crystal	space group	system	functional	remark	result	expt.
HfTi2TaSi8	Pm	-	GGA-PBEsol	-	energy of formation -0.6 eV/atom	-
indium phosphide	-	+1.2% shear strain between [110] and [001]	GFN1-xTB (tight binding)	-	energy relative to the unstrained cell 0.397 meV/atom; shear stress 0.399 GPa	-
Al4ScInN6	Cm, no. 8	-	GGA-PBEsol	-	density 4.126 g/cm³; mean distance to the nearest neighbour 1.929 Å; lattice constant a 11.66 Å; lattice constant b 3.229 Å; lattice constant c 7.738 Å; β of the conventional cell 103.6 °	-
ZrSi5C2Ge4	Pm, no. 6	-	PET-MAD-S 1.6 (machine-learned potential)	-	volume 17 Å³/atom	-
CdZnSSe	P3m1	-1% biaxial strain in the (0001) plane	GGA-PBEsol	-	theoretical smallest direct gap 0.398 eV	Cd0.5Zn0.5S0.5Se0.5 (wurtzite, P63mc): band gap 2.43 eV (film, 300 K, optical transmission)
lutetium tantalate	Cmmm, no. 65	-	optB88-vdW	-	theoretical smallest direct gap 2.538 eV	-
1T-molybdenum ditelluride	P-3m1, no. 164	-	WC	-	density of states within about 0.2 eV of the Fermi level 0.391 states/eV per atom; mean Fermi velocity 3.351 10⁵ m/s	-
NaCl-type SmO	-	-	GGA-PBEsol	-	volume 15 Å³/atom	volume 15.52 Å³/atom (diffraction)
L12 Zn3Mn	Pm-3m, no. 221	-	r2SCAN meta-GGA	not the ground state	density of states within about 0.2 eV of the Fermi level 0.478 states/eV per atom; mean Fermi velocity 6.584 10⁵ m/s; spin polarisation near the Fermi level -44.37 %; largest spin moment on one atom 3.604 μB	Zn3Mn (α): ordered moment 2.5 μB (for Mn, neutron diffraction)
Sr2RhO4	I4/mmm	-	DFT-LDA	doubtful	volume 13 Å³/atom	-
TiSn2HfO8	C2/m, no. 12	-	LAK	-	volume 12 Å³/atom	-
Ag2H	P-3m1, no. 164	-	PBE+D3	-	theoretical band gap 0.0 eV	-